Calculated properties

We ran PBE+D3 on Ga3PAsSb (Imm2) (+2.4% uniaxial strain along [001], other dimensions held) (remark: doubtful: the gap is so narrow that the bands may be inverted) and found that its electron effective mass m* is 0.03 m_e.
We ran rigid-ion Morse (force field) on Ba2ZrTiO6 (barium zirconium titanium oxide) (No. 123) (-1.2% biaxial strain in the (001) plane) and found that its elastic strain energy is 4.352 meV per atom and its average in-plane normal stress (+ tensile, − compressive) is -4.333 GPa.
When BaCaZr2O6 (barium calcium zirconium oxide) (No. 38) (on the lattice of BaSrZr2O6) is calculated with LDA, the theoretical min. direct gap is 3.587 eV.
We ran optB86b-vdW on SnMgS2 (tin magnesium sulfide) (No. 123) and found that its electronic density of states near the Fermi level (within about 0.2 eV) is 0.045 states/eV per atom.
We ran r²SCAN on LaLuIn2O6 (lanthanum lutetium indium oxide) (No. 155) (remark: without LO-TO splitting) and found that its maximum zone-center phonon frequency (no LO-TO splitting) is 652 cm⁻¹.
When a sheet of Bi2Sc2SeTe5 is calculated with GGA-PBEsol, the theoretical VBM–CBM gap is 0.9 eV.
When Hf2ZrTiN4 (hafnium zirconium titanium nitride) (No. 8) (+3% biaxial strain in the (001) plane) is calculated with rSCAN, the electronic density of states near the Fermi level (within about 0.2 eV) is 0.360 states/eV per atom.
We ran HSE on a 2D form of Bi2Te3 (bismuth telluride) and found that its theoretical VBM–CBM gap is 1.4 eV.
We ran GGA-PBEsol on CdAs2 (cadmium arsenide) (No. 98) (+3% biaxial strain in the (001) plane, other dimensions held) and found that its mean distance to the closest neighbouring atom is 2.553 Å, its shortest bond length from Cd to its first coordination sphere is 2.740 Å and its maximum first-shell Cd–neighbour separation r_max is 2.740 Å.
We ran r²SCAN on Sr2ZrSnO6 (strontium zirconium tin oxide) (No. 87) and found that its lattice parameter along the a axis is 5.742 Å, its cell parameter along the c axis is 8.276 Å, its ρ_calc is 5.856 g/cm³ and its mean distance to the closest neighbouring atom is 2.174 Å.
We ran GGA-PBEsol on Hf4C3N (No. 166) (-2.4% biaxial strain in the (11-20) plane) (remark: doubtful) and found that its elastic strain energy is 26.95 meV per atom.
We ran GGA-PBEsol on PtNiSi4 (platinum nickel silicide) (No. 166) (at 2 GPa) and found that its volume per atom is 14 Å³/atom.
We ran PW91 on ScYN2 (P4/mmm) (on the lattice of ScInN2) and found that its theoretical VBM–CBM gap is 0.0 eV.
We ran PBE+D3(BJ) on AlBNSb (No. 187) and found that its heat of formation is 0.4 eV per atom.
When TaW2N3 (R32) (on the lattice of TaNb2N3) is calculated with rSCAN, the electronic density of states near the Fermi level (within about 0.2 eV) is 0.489 states/eV per atom.
We ran GGA-PBEsol on RbCsPtI6 (F-43m) and found that its bulk modulus B is 12 GPa.
We ran GGA-PBEsol on bcc Sc and found that its volume per atom is 24 Å³/atom. Measurements on Sc (P63/mmc) find a volume of 25.00 Å³/atom (diffraction).
When delafossite InCuO2 (R-3m) is calculated with LDA, the theoretical VBM–CBM gap is 0.2 eV.
We ran MACE-MPA-0 (machine-learned potential) on VSnSe4 (P3m1) (remark: doubtful: it includes the strain energy of another functional's geometry) and found that its heat of formation is -0.4 eV per atom.
When LaLuO3 (P3m1) is calculated with revTPSS, the theoretical min. direct gap is 3.824 eV. Experiment gives LaLuO3 (Pnma) an optical gap of 5.6 eV (at an unstated temperature, on a single crystal).
We ran r2SCAN+rVV10 on GaB4N3P2 (No. 160) (remark: doubtful: the gap is so narrow that the bands may be inverted) and found that its hole effective mass (harmonic mean over directions) is 0.359 m_e.
When PbCdSSe (P3m1) (-0.5% uniaxial strain along [11-20]) is calculated with r²SCAN (remark: doubtful), the electron effective mass m* is 0.28 m_e.
When a 2D form of As2Te3 (+4.8% biaxial strain in its plane) is calculated with PBE+D3(BJ), the ionization potential (IP) is 5.0 eV.
We ran PET-OMat-S (machine-learned potential) on CuNi3Sn2Bi intermetallic (No. 8) (+2% uniaxial strain along [001]) and found that its volume per atom is 18 Å³/atom.
We ran PET-OMat-S (machine-learned potential) on Ru2CoNiSi8 (ruthenium cobalt nickel silicide) (No. 160) and found that its bulk modulus B is 156 GPa.
We ran GGA-PBEsol on GeSi3C (No. 8) (+1% biaxial strain in the (001) plane) and found that its maximum first-shell Si–neighbour separation r_max is 2.380 Å and its lattice strain Δd/d0 of the (001) planes is -0.738 %.
When CuTlO2 (R-3m) (at 6 GPa) is calculated with LAK, the electronic density of states near the Fermi level (within about 0.2 eV) is 0.126 states/eV per atom, the DOS spin polarization near EF is -21.00 % and the largest local magnetic moment (spin contribution) is 0.907 μB.
We ran GGA-PBEsol on CoNi2B3 (C2/m) (at 1.5 GPa) and found that its volume per atom is 8 Å³/atom.
We ran GGA-PBE on δ-WN (No. 187) (+1% biaxial strain in the (0001) plane) (remark: doubtful: the k-mesh, or the interpolation on it, may be too coarse) and found that its electronic density of states near the Fermi level (within about 0.2 eV) is 0.517 states/eV per atom.
We ran rev-vdW-DF2 on Ga3B3N5As (No. 156) (-0.75% biaxial strain in the (0001) plane) and found that its electronic density of states near the Fermi level (within about 0.4 eV) is 0.128 states/eV per atom, its elastic strain energy is 1.734 meV per atom and its average in-plane normal stress (+ tensile, − compressive) is -3.390 GPa.
We ran r2SCAN+D3(BJ)+SOC on Sr2Pt5Cd5 intermetallic (No. 38) (remark: doubtful: it includes the strain energy of another functional's geometry) and found that its heat of formation is -0.5 eV per atom.
When a 2D form of V2O5 (vanadium oxide) (+2.4% uniaxial strain along a shortest lattice vector) is calculated with PET-OMAD-S+D3(BJ) (machine-learned potential), the elastic strain energy is 3.391 meV per atom and the 2D uniaxial stress σ (positive in tension) is 1.654 N/m.